Computed values

G0W0 with spin-orbit coupling predicts that Li2CdTiO4 (space group I-4m2, No. 119) has a calculated E_gap of 3.47 eV.
r²SCAN predicts that a Mn4Fe3Al(1 1 2) slab (space group Immm, No. 71) has a vacuum work function of 4.20 eV.
r²SCAN predicts that a Fe2WO6(2 0 1) slab (space group P4_2/mnm, No. 136) has an E_surf of 0.90 J/m2.
r2SCAN, against HSE06's band edges predicts that a Zn_i center in FeGeSi30 (space group P1, No. 1) has a donor transition level below the conduction band minimum of 0.68 eV and a deepest defect level measured from the nearest band edge of 0.54 eV.
HSE06 predicts that delafossite CuGaO2 (space group R-3m, No. 166) has a calculated E_gap of 2.43 eV. Experimentally, it has a band gap of 2.55 eV (powder, optical absorption).
r2SCANh gives Mg4Ti5GeO16 (space group Cm) a V/N of 10.7 A^3/atom.
r2SCAN+rVV10 gives AgIn32As7P24 (space group Cmm2, No. 35) a magnetization M of 0.00 μ_B/atom.
r²SCAN predicts that AgCuZnGeTe4 (space group I-4) has a V/N of 28.9 A^3/atom.
r²SCAN gives MnAm2N3 (space group Immm, No. 71) a V/N of 13.3 A^3/atom.
r²SCAN gives a Sr2InGe3(01-12) slab (space group P3m1, No. 156) an E_surf of 0.49 J/m2.
r²SCAN predicts that Ta8Ir (space group R-3) has a K_0 of 222 GPa.
r2SCAN+rVV10 gives Pd3Sn2Sb (space group Pnma, No. 62) a density ρ of 9.43 g cm⁻³, an E_hull (compound itself excluded from the hull) of 4 meV atom⁻¹, a crystal binding energy relative to isolated atoms of 4.34 eV atom⁻¹ and a N(E_F) of 0.36 per eV per atom.
r²SCAN gives the (01-12) surface of Nb6Ni6Zn (space group R-3m) an E_surf of 2.55 J/m2.
r²SCAN gives CdAl4Sb4S (space group Imm2, No. 44) a K_0 of 55 GPa.
GGA-PBEsol gives a Ti3Cu2O(2 1 1) slab (space group P4_132, No. 213) an E_surf of 2.18 J/m2.
HSE06 gives Y2Ge3O9 (space group P63/mcm) a V/N of 14.5 A^3/atom.